Calculated properties

formula & symmetry & system & theory & remark & mean atomic volume [Å^3/atom] & experiment \\
\hline
NbMo2SiC4 & P3m1 & - & r²SCAN & - & 12.3 & - \\
Mo$_2$WVSi$_8$ & P4/mmm, tetragonal & - & r2SCAN+SOC & - & 13.2 & - \\
MgGe$_2$S$_2$Se & Immm, orthorhombic & - & r²SCAN & - & 20.0 & - \\
3R-CuLaO$_2$ & - & uniaxial [11$\bar{2}$0] strain of +2% & SCAN0 & - & 18.0 & unstrained CuLaO2 (R-3m): volume 18.10 Å³/atom (diffraction) \\
Ga$_3$AuMg$_2$ & Pmm2, orthorhombic & - & PET-OMat-S (machine-learned potential) & doubtful: it relaxed to a cell whose proportions differ from the given one's by over 8% & 18.7 & - \\
B$_3$PAsSb & Cm, monoclinic & uniaxial [100] strain of -0.8% & r²SCAN & - & 14.2 & - \\
CsBC & P$\bar{6}$m2, hexagonal & - & mBEEF & - & 15.1 & - \\
CaTl2I4 & C2/m & at 2 GPa & MACE-MPA-0 (machine-learned potential) & - & 38.6 & - \\
GeSiCSn & P3m1, trigonal & P = 10 GPa & GGA-PBEsol & - & 16.9 & - \\
Cu10SnGe & C2/m & at 6 GPa & PET-OMat-S (machine-learned potential) & - & 12.5 & - \\
BaSbAs & P2$_1$/m, monoclinic & - & r²SCAN & - & 32.9 & - \\
Ni$_2$In$_3$ & Immm, orthorhombic & - & r2SCAN+rVV10 & - & 17.8 & Ni2In3 (P-3m1): volume 17.65 Å³/atom (diffraction) \\
MgMoO4 & P21/c & - & GGA-PBEsol & - & 26.8 & MgMoO4 (C2/m): volume 13.23 Å³/atom (293 K, diffraction) \\
SnNiPd & P4$_2$/mmc, tetragonal & - & HSE & - & 17.0 & - \\
KTlCu$_{2}$BrCl$_{3}$ & P1 & - & GGA-PBEsol & - & 26.9 & - \\
SnGeSi & Cm, monoclinic & - & GGA-PBEsol & doubtful: it relaxed to a cell whose proportions differ from the given one's by over 8% & 25.3 & - \\
SrCdSbH & P3m1 & - & GGA-PBEsol & - & 23.0 & - \\
ordered InP$_{0.4}$As$_{0.6}$ & Imm2, orthorhombic & - & GGA-PBEsol & - & 27.0 & - \\
InAg$_2$Au & Pmmm, orthorhombic & - & PET-MAD-S 1.6 (machine-learned potential) & - & 18.5 & - \\
trigonal GST147 & - & - & r2SCAN+rVV10 & - & 31.7 & - \\
ordered Sn$_{0.6}$Si$_{0.3}$Ge$_{0.1}$ & R3m, rhombohedral & - & r2SCAN+SOC & - & 29.0 & - \\
Cu3Au-type Ni$_3$Pt & - & under biaxial strain of +1% in the (001) plane & r²SCAN & - & 12.0 & - \\
AlInAg$_2$S$_2$Se$_2$ & P1, triclinic & - & GGA-PBEsol & - & 23.8 & - \\
NbLa$_2$KO$_6$ & C2/m, monoclinic & under biaxial strain of +3% in the (010) plane & GGA-PBEsol & - & 16.2 & - \\